DFT results

KMgBiI6 (P312), +1.5% biaxial strain in the (0001) plane by r2SCAN+rVV10 → volume per atom 43.0 Å³/atom
SrRh6Sn3As (P-6m2) by GGA-PBEsol → volume per atom 17.4 Å³/atom
PuCo3 (R-3m) by PET-OMat-S (machine-learned potential) → volume per atom 13.7 Å³/atom
manganese aluminum (MnAl) (P4/mmm), +3% uniaxial strain along [110] by r²SCAN → volume per atom 13.6 Å³/atom
ZrRuCoGa (F-43m) by HSE → volume per atom 14.4 Å³/atom
SrCaTe4 (P4/nbm) by revTPSS → volume per atom 32.8 Å³/atom
PtZrTiSe6 (Cm) by r2SCAN+rVV10 → volume per atom 23.2 Å³/atom
Mn2Al2Si (P-3m1) by r²SCAN → volume per atom 14.5 Å³/atom
In3AlP3As (P3m1), -0.75% biaxial strain in the (0001) plane by HSE → volume per atom 24.7 Å³/atom
Si2CN4 (Aea2), -3% biaxial strain in the (010) plane by GFN1-xTB (tight binding) → volume per atom 13.7 Å³/atom
IrNi5 (P-62m), at 16 GPa by HSE (remark: doubtful: the cells may be in different spin or electronic states, so their differences needn't come from the stated change) → volume per atom 11.0 Å³/atom
BaPbTi2O6 (Amm2) by r²SCAN → volume per atom 12.8 Å³/atom
YGe2 (I4/mmm) by GGA-PBEsol → volume per atom 20.3 Å³/atom
Nb11Ru (Immm), +1.5% uniaxial strain along [010] by r²SCAN → volume per atom 17.6 Å³/atom
Sb2Se2Te (R-3m), at 2 GPa by HSE06+D3 → volume per atom 27.1 Å³/atom [measured: Sb2Se2Te (R3m) at ambient pressure: volume 28.79 Å³/atom (diffraction)]
LiNbO3-type ZnSnO3 (R3c) by rigid-ion Morse (force field) → volume per atom 11.0 Å³/atom
Zr5Se8Te2 (P3m1) by r2SCAN+rVV10 → volume per atom 26.7 Å³/atom
Ag8Ni (I4/mmm), +3% biaxial strain in the (001) plane by GGA-PBEsol → volume per atom 16.1 Å³/atom
ZrMo2Se8 (P-3m1) by rev-vdW-DF2 → volume per atom 28.3 Å³/atom
CdMg5Te6 (P3m1) by r²SCAN → volume per atom 34.0 Å³/atom
copper germanium sulfide (Cu2GeS3) (Imm2), at 5 GPa by r²SCAN → volume per atom 17.3 Å³/atom
CBrN (P4/nmm), at 0.5 GPa by PBEsol+D3(BJ) → volume per atom 20.0 Å³/atom
ScPb2TaO6 (P4/mmm), at 4 GPa by PET-MAD-S 1.6 (machine-learned potential) → volume per atom 13.1 Å³/atom
MgZn3STe3 (Amm2), -2% uniaxial strain along [100] by PET-OMat-S (machine-learned potential) → volume per atom 28.1 Å³/atom
Ba2TaO4 (I4/mmm), -1.6% uniaxial strain along [001] by HSE12s → volume per atom 15.6 Å³/atom
hafnium oxide (HfO2) (Pbcn), +1.5% uniaxial strain along [001] by HSE → volume per atom 12.2 Å³/atom [measured: unstrained HfO2 (P21/c): volume 11.53 Å³/atom (diffraction)]
nickel orthosilicate (Ni2SiO4) (Fd-3m), -1.5% uniaxial strain along [111] by HSE → volume per atom 9.3 Å³/atom [measured: unstrained Ni2SiO4 (Fd-3m): volume 9.30 Å³/atom (296 K, diffraction)]
vanadium carbide (VC) (P6_3/mmc), started as wurtzite by GFN1-xTB (tight binding) → volume per atom 10.2 Å³/atom [measured: VC (Fm-3m): volume 9.14 Å³/atom (diffraction)]
Ag8Ge (I4/mmm) by r²SCAN → volume per atom 17.3 Å³/atom
Fe2Cu3Ge (P6_3/mmc) by OFR2 → volume per atom 12.2 Å³/atom
tetragonal Cu3AsS4 by PET-OMAD-S (machine-learned potential) → volume per atom 17.8 Å³/atom [measured: Cu3AsS4 (Pmn21): volume 18.37 Å³/atom (diffraction)]
C10H12O8 (P-1), at 4.5 GPa by rVV10 → volume per atom 8.0 Å³/atom [measured: C10H12O8 (P-1) at ambient pressure: volume 9.93 Å³/atom (295 K, diffraction)]